Simulation summary

With PET-OMAD-S (machine-learned potential), we obtain for TaSbO5 (I4mm, #107) a cell volume per atom of 18.5 Å^3/atom. With r²SCAN, we obtain for spinel Ni2GeO4 (+0.75% biaxial strain parallel to (001)) a mass density of 6.015 g/cm^3, an avg. NN distance rNN of 1.863 Å, a shortest Ge–neighbor distance in the first coordination shell of 1.790 Å, a distance from Ge to its farthest first-shell neighbor of 1.790 Å and a strain component in the direction normal to (001) of -0.731 %. With r2SCAN+rVV10, we obtain for Al2SbAs (P3m1) a harmonic average of the effective mass of holes over crystal directions of 0.263 m_e. With LDA, we obtain for Pt3V (Pm-3m, #221) (remark: doubtful: it includes the strain energy of another functional's geometry) an E_f of -0.41 eV/atom. Experiment gives Pt3V (I4/mmm) a formation enthalpy of -110 kJ/mol, or -0.284 eV/atom (direct synthesis calorimetry at 1473 K).